First-principles data

## TiNbRu2 (P4/mmm)
MACE-MPA-0 (machine-learned potential) results
remark: without LO-TO splitting
highest zone-center phonon frequency: 279 cm-1

## berndtite (tin disulfide) (P-3m1, #164), +1% biaxial strain in the (0001) plane
PBE+D3(BJ) results
shear modulus (Hill average): 22.70 GPa
Young's modulus (Hill average): 55.72 GPa
elastic constant C11: 118.4 GPa
elastic constant C12: 30.06 GPa
elastic constant C13: 13.76 GPa

## AuAg₂In (P-3m1, #164)
AM05 results
remark: doubtful
density of states within about 0.2 eV of the Fermi level: 0.348 states/eV per atom
mean Fermi velocity: 9.090 10⁵ m/s

## w-aluminum nitride, -2% biaxial strain in the (0001) plane
DFT (PBE) results
mean electron effective mass: 0.31 m_e

## ordered Ge₀.₂₅Si₀.₇₅ (P3m1, #156), -0.8% biaxial strain in the (0001) plane
DFT (PBEsol) results
lattice constant a: 3.840 Å
lattice constant c: 6.411 Å
density: 3.181 g/cm³
mean distance to the nearest neighbour: 2.360 Å
shortest distance from Si to its first shell of neighbours: 2.352 Å
longest distance from Si to its first shell of neighbours: 2.414 Å

## hexagonal InGaO3 (P63/mmc), at 3 GPa
DFT-LDA results
volume: 11 Å³/atom
experimental value: InGaO3 (P63/mmc) at ambient pressure: volume 11.42 Å³/atom (diffraction)

## AgNi (P-3m1, #164), on the lattice of RuNi
DFT (PBEsol) results
density of states within about 0.2 eV of the Fermi level: 0.940 states/eV per atom
mean Fermi velocity: 2.790 10⁵ m/s
spin polarisation near the Fermi level: -58.45 %
largest spin moment on one atom: 0.475 μB

## B2 cobalt aluminide
DFT (PBE) results
remark: without LO-TO splitting
highest zone-center phonon frequency: 328 cm-1